{"compound": "orthorhombic SnSi3C4", "space_group": "Amm2, orthorhombic", "system": "-0.8% uniaxial strain along [100]", "method": "PBEsol", "frequency of the lowest Γ-point optical mode (negative values denote imaginary frequencies) [cm^-1]": 151.2}
{"compound": "cubic SnNiRhMn", "space_group": "F-43m, cubic", "system": "at 5 GPa", "experiment": "SnNiRhMn (L2_1 Heusler, Fm-3m) at ambient pressure: saturation moment per atom 1.01 μB", "method": "PBEsol", "net magnetic moment μ [μB/atom]": 1.0}
{"compound": "1T-PtSe2", "space_group": "P-3m1", "system": "-3% uniaxial strain along [1-100]", "experiment": "unstrained PtSe2 (P-3m1): volume 20.18 Å³/atom (diffraction)", "method": "PBE+D3(BJ)", "mean atomic volume [Å³ per atom]": 20}
{"compound": "4H-germanium", "system": "+3% biaxial strain in the (0001) plane", "experiment": "unstrained Ge (Fd-3m): volume 22.63 Å³/atom (diffraction)", "method": "GFN1-xTB (tight binding)", "mean atomic volume [Å³ per atom]": 25}
{"compound": "antiperovskite InTi3C", "method": "MS2", "remark": "doubtful: it includes the strain energy of another functional's geometry", "E_f [eV atom⁻¹]": -0.6}
{"compound": "rhombohedral Al3In2P2As3", "space_group": "R3m, rhombohedral", "system": "-1% biaxial strain in the (11-20) plane", "method": "MACE-MPA-0 (machine-learned potential)", "E_strained − E_unstrained [meV per atom]": 2.047, "mean in-plane stress σ∥ (positive = tensile) [GPa]": -1.349}
{"compound": "monoclinic NbHf3N4", "space_group": "C2/c, monoclinic", "method": "PBE", "DOS near EF (about ±0.4 eV) [states/eV per atom]": 0.317, "total energy with respect to the C2/m configuration with 42% unlike-atom pairs [meV per atom]": 3.969}
{"compound": "cubic Hg4Te3Se", "space_group": "P-43m, cubic", "method": "revPBE+D3(BJ)", "remark": "without LO-TO splitting", "highest-frequency Γ mode without LO–TO splitting [cm^-1]": 157}